Computed values

MgZnO2 in R3m, external pressure of 3 GPa by PET-OMat-S (machine-learned potential) -> volume 12.0 Å³/atom
MgCdPI in P3m1, -0.5% biaxial strain parallel to (0001) by r²SCAN+D3(BJ) -> elastic strain energy 0.532 meV/atom, direction-averaged in-plane stress σip (positive for tension) -0.537 GPa
Pt2IrIn in P4/mmm by GGA-PBEsol -> orientation-averaged ρλ product 8.356 10⁻¹⁶ Ω m², ab-plane ρ × λ 7.909 10⁻¹⁶ Ω m², ρ0 × λ (∥ c) 9.421 10⁻¹⁶ Ω m², Poisson's ratio (Hill) 0.328, aggregate compressional wave velocity VP 4.504 km/s, isotropic aggregate VS 2.278 km/s
Zr2TiSiO8 in Cmmm, uniaxial strain ε = -2% along [100] by GGA-PBE -> length of lattice vector a 6.426 angstrom, lattice parameter b 6.643 angstrom, c-axis lattice parameter 6.202 angstrom, density 4.847 g/cm3, avg. NN distance rNN 1.889 angstrom, shortest Si nearest-neighbour distance 1.788 angstrom
luzonite AlGa3As4 in P-43m by GW (G0W0@PBE) -> theoretical bandgap 1.59 eV [observed: Ga0.75Al0.25As (alloy, F-43m): band gap = 1.81 eV (film, 300 K, direct, reflectivity)]
NaAgCuF4 in Pc by LDA -> volume 12.0 Å³/atom
ScGaAl2N4 in P3m1, -1.5% biaxial strain in the (0001) plane by GGA-PBE -> electron effective mass m* 1.03 m_e
Ga5P3Sb2 in R3m, in the In5P3Sb2 lattice by r²SCAN -> avg. NN distance rNN 2.586 angstrom, ⟨d⟩ from the Ga site to its 4 NNs 2.674 angstrom
Sb4NBr in P3m1, in the Sb4NI lattice by optB88-vdW -> density of states within about 0.4 eV of the Fermi energy 0.445 states/eV per atom
Sr2ZnTeO6 in C2/m by SevenNet-0+D3(BJ) (machine-learned potential) -> volume 12.7 Å³/atom
TiNbRu4Al2 in P4/mmm, +2% biaxial strain parallel to (001) by r²SCAN -> density of states within about 0.2 eV of the Fermi energy 0.609 states/eV per atom, elastic strain energy 14.12 meV/atom, direction-averaged in-plane stress σip (positive for tension) 8.020 GPa
CoTe2 in P6_3/mmc by rev-vdW-DF2 -> volume 23.1 Å³/atom [observed: CoTe2 (Pnnm): volume = 21.60 Å³/atom (diffraction)]